In the lab, PuSb (Fm-3m) shows an ordered moment of 0.75 μB (for Pu, at a low temperature, by neutron diffraction, on a single crystal).
Q: What does MS1 give for PuSb in Fm-3m?
A: The density of states within about 0.2 eV of the Fermi level is 3.170 states/eV per atom, the mean Fermi velocity is 0.796 10⁵ m/s, the spin polarisation near the Fermi level is 97.63 % and the largest spin moment on one atom is 5.052 μB.

Q: What does GGA-PBEsol give for Pr5P4S in Immm, orthorhombic?
A: The density of states within about 0.2 eV of the Fermi level is 3.902 states/eV per atom, the spin polarisation near the Fermi level is 94.58 % and the largest spin moment on one atom is 1.958 μB.

Task: estimate the GGA-PBEsol result for Hf3NbCN2 in Imm2, orthorhombic (under uniaxial strain of -0.5% in the [001] direction).
Answer: density of states within about 0.2 eV of the Fermi level 0.442 states/eV per atom, energy relative to the unstrained cell 0.466 meV/atom and uniaxial stress, positive in tension -2.076 GPa

Q: What does LDA (VWN) give for TaSiGe in P3112, trigonal (remark: doubtful: the average over energy may be far from the value at the Fermi level itself, and can even change the other way)?
A: The density of states within about 0.2 eV of the Fermi level is 0.355 states/eV per atom.

Q: What does GGA-PBEsol give for the chromium aluminum oxide Cr6Al2O in P-3m1, trigonal?
A: The density of states within about 0.2 eV of the Fermi level is 0.939 states/eV per atom.

Q: What does BEEF-vdW give for the copper tin antimonide CuSnSb2 in I-42d, tetragonal?
A: The density of states within about 0.2 eV of the Fermi level is 0.567 states/eV per atom.

Task: estimate the r²SCAN result for TiMoRu2 intermetallic in P4/mmm, tetragonal ((100) in-plane biaxial strain of +0.8%) (remark: doubtful: the average over energy may be far from the value at the Fermi level itself, and can even change the other way).
Answer: density of states within about 0.2 eV of the Fermi level 0.712 states/eV per atom

Task: estimate the HSE06 result for the iron zinc gallium nitride Fe4ZnGaN2 in P-6m2, hexagonal (remark: doubtful: the cell isn't fully relaxed).
Answer: density of states within about 0.2 eV of the Fermi level 0.257 states/eV per atom, spin polarisation near the Fermi level -1.01 % and largest spin moment on one atom 3.465 μB

Task: estimate the GGA-PBEsol result for CaLaCd intermetallic in I4mm, tetragonal.
Answer: density of states within about 0.2 eV of the Fermi level 0.951 states/eV per atom, mean Fermi velocity 2.968 10⁵ m/s, shear modulus (Hill average) 16.55 GPa, Young's modulus (Hill average) 42.03 GPa, elastic constant C11 44.76 GPa and elastic constant C12 14.86 GPa

Q: What does TM give for the lanthanum yttrium bismuth telluride La2YBiTe2 in Imm2, orthorhombic (under uniaxial strain of -1.2% in the [001] direction)?
A: The density of states within about 0.2 eV of the Fermi level is 0.550 states/eV per atom.

Q: What does BEEF-vdW give for PtAg5 intermetallic in P-62m, hexagonal?
A: The density of states within about 0.2 eV of the Fermi level is 0.312 states/eV per atom.

Task: estimate the GGA-PBEsol result for Ta5Nb4 in I4/mmm.
Answer: density of states within about 0.2 eV of the Fermi level 1.347 states/eV per atom

Q: What does LDA give for niggliite (PtSn)?
A: The density of states within about 0.2 eV of the Fermi level is 0.385 states/eV per atom and the mean Fermi velocity is 9.293 10⁵ m/s.

Q: What does LDA give for the magnesium gold phosphide MgAu5P in P4/mmm, tetragonal?
A: The density of states within about 0.2 eV of the Fermi level is 0.357 states/eV per atom.

Task: estimate the r2SCAN+rVV10 result for the tin telluride Sn2Te3 in R-3m, rhombohedral (remark: doubtful: it relaxed to a cell whose proportions differ from the given one's by over 8%).
Answer: density of states within about 0.2 eV of the Fermi level 0.185 states/eV per atom

Task: estimate the GW (G0W0@PBEsol) result for Nb in Im-3m.
Answer: density of states within about 0.2 eV of the Fermi level 1.538 states/eV per atom and mean Fermi velocity 5.455 10⁵ m/s

Task: estimate the GGA-PBEsol result for La2Ir3CuGa4 intermetallic in P-4m2, tetragonal ((110) in-plane biaxial strain of -1%).
Answer: density of states within about 0.2 eV of the Fermi level 0.712 states/eV per atom and mean in-plane stress, positive in tension -0.698 GPa

Q: What does LDA give for the vanadium aluminum carbide V5Al2C3 in R-3m, rhombohedral (sheared by +4.5% between the [1-100] and [11-20] axes)?
A: The density of states within about 0.2 eV of the Fermi level is 0.521 states/eV per atom.

Q: What does r²SCAN give for VCrPt6 intermetallic in P4/mmm, tetragonal ((001) in-plane biaxial strain of +0.75%)?
A: The density of states within about 0.2 eV of the Fermi level is 0.955 states/eV per atom, the spin polarisation near the Fermi level is 44.90 %, the largest spin moment on one atom is 3.390 μB, the energy relative to the unstrained cell is 1.928 meV/atom and the mean in-plane stress, positive in tension is 2.498 GPa.

Task: estimate the LDA result for the hafnium zirconium vanadium selenide HfZrVSe6 in P3m1, trigonal.
Answer: density of states within about 0.2 eV of the Fermi level 0.607 states/eV per atom, spin polarisation near the Fermi level 49.79 % and largest spin moment on one atom 1.674 μB

Task: estimate the LDA result for MgY2 intermetallic in I4/mmm, tetragonal ((100) in-plane biaxial strain of +2.25%).
Answer: density of states within about 0.2 eV of the Fermi level 1.480 states/eV per atom, mean Fermi velocity 2.113 10⁵ m/s, energy relative to the unstrained cell 6.016 meV/atom and mean in-plane stress, positive in tension 1.367 GPa

Q: What does LDA give for Ni3Pt4Cu intermetallic in P4/mmm, tetragonal?
A: The density of states within about 0.2 eV of the Fermi level is 1.520 states/eV per atom, the spin polarisation near the Fermi level is -30.75 % and the largest spin moment on one atom is 0.609 μB.

Task: estimate the MS-B86bl result for the scandium cobalt gallium germanide Sc3CoGa3Ge2 in P-62m, hexagonal (under uniaxial strain of +0.75% in the [1-100] direction).
Answer: density of states within about 0.2 eV of the Fermi level 0.294 states/eV per atom

Q: What does HSE06 give for Mg2B3 in C2/m (on the lattice of Mg2C3) (remark: doubtful: a control may not isolate what it is meant to, or may not be quite as described)?
A: The density of states within about 0.2 eV of the Fermi level is 0.183 states/eV per atom.

Task: estimate the WC result for Ba3Ge4 in Immm.
Answer: density of states within about 0.2 eV of the Fermi level 0.547 states/eV per atom

Q: What does OFR2 give for Zr5Tl intermetallic in Cmmm, orthorhombic ((010) in-plane biaxial strain of +2.4%)?
A: The density of states within about 0.2 eV of the Fermi level is 1.215 states/eV per atom.

Q: What does GGA-PBEsol give for LuCo intermetallic in R-3m, rhombohedral?
A: The density of states within about 0.2 eV of the Fermi level is 1.022 states/eV per atom, the mean Fermi velocity is 3.576 10⁵ m/s, the spin polarisation near the Fermi level is -30.81 %, the largest spin moment on one atom is 0.648 μB and the energy relative to the Cmcm structure is 446.7 meV/atom.

Experimentally, Cu2MnSnS4 (I-42m) has an ordered moment of 4.28 μB (single crystal, for Mn, 2 K, single-crystal neutron diffraction).
Task: estimate the r²SCAN result for stannite copper manganese tin sulfide in I-42m, tetragonal.
Answer: density of states within about 0.2 eV of the Fermi level 0.055 states/eV per atom, spin polarisation near the Fermi level 34.74 % and largest spin moment on one atom 4.125 μB

Task: estimate the HISS result for W2Ta3Ni intermetallic in Cm, monoclinic (same cell size and shape as W2Mo3Ni).
Answer: density of states within about 0.2 eV of the Fermi level 0.558 states/eV per atom

Q: What does AM05 give for Mg2PtAl intermetallic in P63/mmc, hexagonal?
A: The density of states within about 0.2 eV of the Fermi level is 0.280 states/eV per atom.

Q: What does GGA-PBEsol give for CoRhF6 in R-3?
A: The density of states within about 0.2 eV of the Fermi level is 0.658 states/eV per atom, the spin polarisation near the Fermi level is -95.63 % and the largest spin moment on one atom is 2.781 μB.

Q: What does r²SCAN give for Nb8V in I4/mmm (-2.4% uniaxial strain along [001], other dimensions held)?
A: The density of states within about 0.2 eV of the Fermi level is 1.383 states/eV per atom, the energy relative to the unstrained cell is 8.280 meV/atom and the uniaxial stress, positive in tension is -6.301 GPa.